tetragonal BaBe2As2 (I4/mmm) by HSE06 hybrid DFT -> computed energy band gap 0.75 eV
orthorhombic Cu3Pt (Pmm2) by HSEsol -> computed energy band gap 0.00 eV; vs experiment: Cu3Pt (disordered fcc (A1), Fm-3m): band gap = 0 eV (metallic, no gap)
orthorhombic Hf2CN (Pmmn) by DFT-LDA -> computed energy band gap 0.00 eV
trigonal Pt3SSe2Te3 (P3m1), uniaxially strained by +1% along [1-100] by MS1 -> computed energy band gap 0.00 eV
AlVO4 (F-43m), at 4.5 GPa by HSE12s -> computed energy band gap 5.46 eV
w-indium mononitride, (10-10) biaxial strain, ε = -1.5% by PBE0 -> computed energy band gap 1.30 eV; vs experiment: unstrained InN (P63mc): band gap = 0.7 eV (300 K, direct)
tetragonal YAlN2 (I-42d) by HSE06 hybrid DFT -> computed energy band gap 4.02 eV
gamma-indium(II) selenide by DD-RSH-CAM -> computed energy band gap 1.50 eV; vs experiment: band gap = 1.25 eV (γ, single crystal, 298 K, PL peak energy, exfoliated multilayer flake about 20 nm thick, photoluminescence)
BI3 (P63/m), at 2 GPa by HSE06+D3 -> computed energy band gap 3.39 eV
Ba4As2HBr (R-3m) by HSE06 hybrid DFT -> computed energy band gap 1.92 eV
CsCaCO3F (P-6m2) by PBE0 -> computed energy band gap 6.93 eV
tetragonal KClF (I4/mmm) by HSE06 hybrid DFT -> computed energy band gap 4.66 eV
orthorhombic ordered Hg0.4Zn0.6S0.4Te0.6 (Imm2), uniaxially strained by +2% along [100] by HSE06 hybrid DFT -> computed energy band gap 0.81 eV
monoclinic Pb2SnI6 (C2/m) by MS2 -> computed energy band gap 2.18 eV
tetragonal LaTiSi (P4/nmm) by DFT (PBEsol) -> computed energy band gap 0.00 eV
A15 V3Ge (Pm-3n), uniaxially strained by -0.5% along [001] by rVV10 -> computed energy band gap 0.00 eV; vs experiment: unstrained V3Ge (Pm-3n): band gap = 0 eV (a metal, no gap)